Calculations on BaHf2O6Sr in P4/mmm with DFT-PBE yield a V/N of 15 Å^3/atom.

With DFT-PBEsol, we obtain for CHf5N4 in R-3m (-2% uniaxial strain along [0001]) a V/N of 11 Å^3/atom.

Calculations on cubic perovskite BaO3Zr (started as R3m) with SevenNet-0 (machine-learned potential) yield a V/N of 15 Å^3/atom. In the lab, it shows a volume of 14.73 Å³/atom (diffraction).

Calculations on wurtzite SeZn in P6_3mc with DFT (LDA) yield a V/N of 22 Å^3/atom. As measured, it has a volume of 22.39 Å³/atom (diffraction).

With DFT-PBEsol, we obtain for GePt6Si2 in P-6 (at 9 GPa) a V/N of 14 Å^3/atom.

With DFT-r2SCAN, we obtain for SbBN2 in P3m1 (at 4 GPa) a V/N of 10 Å^3/atom.

Calculations on Cd3S2Te in I-4m2 with WC yield a V/N of 28 Å^3/atom.

Calculations on AlGa2N3 in Cm (-1.5% biaxial strain in the (001) plane) with MACE-MPA-0 (machine-learned potential) yield a V/N of 11 Å^3/atom.

With rev-vdW-DF2, we obtain for MgGeTe3 in Pm (+1.2% biaxial strain in the (001) plane) a V/N of 30 Å^3/atom.

Calculations on Co2AgCu in P2/m (+1.5% biaxial strain in the (001) plane) with DFT-PBEsol yield a V/N of 13 Å^3/atom.

Calculations on O6Sr2TaTi in P4/mmm (+1.5% biaxial strain in the (001) plane) with DFT-PBEsol yield a V/N of 13 Å^3/atom.

With DFT-PBEsol, we obtain for α-TeO2 in P41212 (+1.5% biaxial strain in the (100) plane) a V/N of 15 Å^3/atom. Experimentally, unstrained TeO2 (P41212) has a volume of 14.66 Å³/atom (diffraction).

Calculations on GaIn2Se4 in P3m1 with PBE+D3(BJ) yield a V/N of 27 Å^3/atom.

Calculations on F6K2MoNa in Fm-3m with DFT-PBE yield a V/N of 16 Å^3/atom. In the lab, F6K2MoNa (Fm-3m) shows a volume of 15.36 Å³/atom (diffraction).

Calculations on Al2Ga3InN6 in Cm (-1% uniaxial strain along [010]) with PET-OMAD-S+D3(BJ) (machine-learned potential) yield a V/N of 11 Å^3/atom.

With DFT-PBE, we obtain for N2TaW in P-6m2 a V/N of 11 Å^3/atom.